Computed values

- Co<sub>2</sub>AlSi<sub>2</sub> (P-3m1, #164), Ni<sub>Co</sub> center, 1 in 18: PBEsol DOS near E<sub>F</sub> (about ±0.4 eV) 0.306 states/eV per atom
- SrYNi<sub>2</sub>Ge<sub>4</sub> (C2, #5): PBEsol+DMFT largest long-lived d-shell local moment in the paramagnetic state 0.056 μ_B, max. instantaneous d moment 0.985 μ_B
- HfPd<sub>2</sub>Cu (I4/mmm, #139): SevenNet-0 (machine-learned potential) bulk elastic modulus 162 GPa
- TiS<sub>2</sub> (I4/m, #87): vdW-DF3-opt1 calculated widest gap in the density of states around E<sub>F</sub> 0.275 eV, calculated energy gap between occupied and unoccupied states 0.275 eV; vs measured: TiS2 (P-3m1): band gap 0.3 eV (give or take 0.1, an indirect gap, at an unstated temperature, by angle-resolved photoemission, on a nearly stoichiometric sample)
- ordered PtSe<sub>1.6</sub>Te<sub>0.4</sub> (P-3m1, #164), neutral V<sub>Se</sub> center (site 4 of 4), 45-atom cell, from the pure elements: vdW-DF3-opt2 (remark: doubtful: it includes the strain energy of another functional's geometry) formation energy 1.9 eV
- Ru<sub>2</sub>NiB<sub>2</sub> (P4/mbm, #127), neutral H<sub>i</sub> center, 40-atom cell: SG4 DOS near E<sub>F</sub> (about ±0.4 eV) 0.637 states/eV per atom
- Mg<sub>7</sub>Zn<sub>2</sub>Al<sub>2</sub> (C2/m, #12): PBEsol (remark: without LO-TO splitting) highest Γ-point phonon frequency 319 cm⁻¹
- Ti6MoCu (I4/mmm), (100) surface, 6.4 Å film: HSE06 (remark: doubtful: it includes the strain energy of another functional's geometry) surface formation energy 1.9 J m⁻²
- RuPt<sub>4</sub>Pd (P4/mmm, #123): PET-OMat-S (machine-learned potential) E<sub>f</sub> 0.0 eV per atom
- In<sub>5</sub>As<sub>3</sub>S<sub>3</sub> (Pm, #6), neutral V<sub>In</sub> center (next to 3 As and 1 S), 33-atom cell, from the pure elements: PBEsol formation energy 3.1 eV
- Y<sub>3</sub>MnAl<sub>3</sub>Ge<sub>2</sub> (P-62m, #189), (10-10) facet, 17.9 Å film: optB88-vdW (remark: not the ground state; doubtful: it includes the strain energy of another functional's geometry) surface formation energy 1.4 J m⁻²
- NaAgIn<sub>2</sub>Te<sub>4</sub> (I-4, #82), Cd<sub>Ag</sub> center, 1 in 4: HSE06 calculated widest gap in the density of states around E<sub>F</sub> 1.224 eV, calculated energy gap between occupied and unoccupied states 0.000 eV
- Cs<sub>2</sub>NH<sub>5</sub> (Cm, #8), (010) facet, 10.9 Å film: TASK ionisation energy 3.0 eV
- orthorhombic Sb<sub>2</sub>Se<sub>3</sub> (Pnma, #62), freestanding sheet, 2 layers: PET-MAD-S 1.6+D3(BJ) (machine-learned potential) cleaving energy 0.4 J m⁻²
- Ni<sub>2</sub>SiO<sub>4</sub> (Fd-3m, #227), Sn<sub>Ni</sub> center, 1 in 8: PBEsol cell spin magnetic moment 12.04 μ_B, highest spin magnetic moment among all atomic sites 1.504 μ_B
- Pb2SO4F2 (C2/c), (001) surface, 4.1 Å film: r2SCAN electron affinity χ 1.6 eV